Simulation summary

CuPt-ordered InGaP2, (0001) biaxial strain, ε = -1.5% by MACE-MPA-0 (machine-learned potential) => strain-induced change in total energy 4.869 meV per atom, average in-plane stress (tensile positive) -2.199 GPa
tetragonal AgGaHf2O6 (#123) by DFT-PBE (remark: doubtful: it includes the strain energy of another functional's geometry) => formation enthalpy -2.0 eV atom⁻¹
trigonal HfSnS4 (#164), at 2 gigapascals by PBE+D3(BJ) => (V − V0)/V0 -5.015 %
tetrataenite (NiFe), at 10 gigapascals by PW91 => net magnetization 1.6 μB per atom; vs measured: Fe0.5Ni0.5 (alloy, Fm-3m) at ambient pressure: saturation moment per atom = 1.65 μB (magnetisation)
orthorhombic B3N2As (#44) by rev-vdW-DF2 => atomic volume 8 Å^3/atom
rhombohedral nickel orthotellurate (#146) by DFT-PBEsol => formation enthalpy -0.9 eV atom⁻¹; vs measured: formation enthalpy = -1265 kJ/mol, or -1.311 eV/atom (powder, 298 K, transpiration vapour pressure)
21R-SiC (R3m), -1.6% biaxial strain in the (0001) plane by Vashishta (force field) => strain-induced change in total energy 7.838 meV per atom, average in-plane stress (tensile positive) -7.831 GPa
spinel MgRh2O4 (#227), uniaxial strain ∥ [001]: -3% by DFT-PBEsol (remark: doubtful) => CBM effective mass 0.56 m_0
tetragonal SrMnSi2 (#139) by SCAN => net magnetization 0.6 μB per atom
cubic NaTaO3 (Pm-3m), at 8 GPa by r2SCAN+D3(BJ)-ATM+SOC (remark: doubtful) => directionally averaged hole effective mass (harmonic mean) 1.558 m_0
fcc cobalt, FM by SCAN => atomic volume 11 Å^3/atom; vs measured: Co (Fm-3m): volume = 11.13 Å³/atom (diffraction)
InAl2Sb3 (P3m1) by DFT-PBEsol => directionally averaged hole effective mass (harmonic mean) 0.113 m_0, GH 25.81 GPa, VRH-averaged elastic modulus E 66.03 GPa, elastic stiffness constant C11 88.90 GPa, elastic stiffness constant C12 32.68 GPa
rhombohedral ZrSi6C5Ge2 (#160) by PET-OMAD-S (machine-learned potential) => atomic volume 14 Å^3/atom
Zr2SiGe3N8 (Cm) by DFT-PBEsol => crystallographic density Dx 5.816 g/cc, mean nearest-neighbour (NN) spacing 1.934 Å, unit cell dimension a 10.30 Å, cell length b 5.969 Å, c-axis lattice parameter 6.066 Å, lattice angle β of the conventional cell 124.2 °
monoclinic Cu2Ga2SSe3 (#5) by PET-OMat-S (machine-learned potential) => softest optical mode frequency at q = 0 (negative if unstable) 61.32 1/cm
monoclinic AsGaSb2N4 (#6), using the AsGaAl2N4 cell parameters by DFT-PBEsol => density of electronic states g(E) within roughly 0.2 eV on either side of the Fermi level 0.288 states/eV per atom